Simulation summary

At the LDA level, half-Heusler ZrCoSb (F-43m) shows a mean atomic volume of 17.8 Å^3/atom. According to PET-OMAD-S (machine-learned potential), β-HgS (F-43m) has a G_H of 13.82 GPa, a Young's modulus (Voigt–Reuss–Hill average) of 38.43 GPa, an elastic stiffness constant C11 of 67.40 GPa, an elastic stiffness constant C12 of 53.93 GPa, an elastic stiffness constant C44 of 22.27 GPa and a ν_H of 0.390. Experimentally, it has a C11 of 81.3 GPa (cubic), a C12 of 62.2 GPa (cubic) and a C44 of 26.4 GPa (cubic). According to PBE, Al2SbP (R-3m) has a mean atomic volume of 19.9 Å^3/atom. At the rSCAN level, Au2S (Pn-3m) (under 2 GPa pressure) shows a mean atomic volume of 23.9 Å^3/atom. Experimentally, Au2S (Pn-3m) at ambient pressure has a volume of 21.09 Å³/atom (diffraction). At the PBEsol level, WMoGe4 (P4/mmm) shows a N(E) within ~0.2 eV of E_F of 0.263 states/eV per atom, an isotropically averaged Drude plasma energy of 2.888 eV, a basal-plane Drude plasma energy ħω_p of 2.545 eV, a free-carrier plasma energy in the c direction of 3.474 eV, a (ρλ)_avg over directions of 27.65 10⁻¹⁶ Ω m² and a resistivity–mean free path product in the basal plane of 32.64 10⁻¹⁶ Ω m². According to PBE, rock-salt BaS (Fm-3m) has a mean atomic volume of 33.5 Å^3/atom. Experiment gives it a volume of 32.58 Å³/atom (diffraction). At the PBEsol level, TiRu (R-3m) shows a polycrystalline transverse sound velocity of 3.628 km s⁻¹ and a Θ_D (elastic) of 498.7 K. At the optB88-vdW level, HfAl3B8 (P6/mmm) (remark: doubtful: it includes the strain energy of another functional's geometry) shows a ΔE_mix vs. P6/mmm HfB2 and P6/mmm AlB2 of 86.37 meV/atom. At the PBE level, LaAlSi (P-6m2) shows an average Fermi velocity of 4.216 10⁵ m/s. At the r2SCAN level, AgAlS2 (P3m1) (ε_[0001] = +1.5%, uniaxial) shows a mean atomic volume of 18.4 Å^3/atom. When unstrained AgAlS2 (P3m1) is measured, the volume is 18.14 Å³/atom (diffraction). According to r2SCAN, rock-salt HfC (under 8 GPa pressure) (remark: without LO-TO splitting) has a highest optical phonon frequency at Γ of 448 cm-1. At the PBEsol level, K4H3F (Pm-3m) shows a m_e* of 0.50 m_0.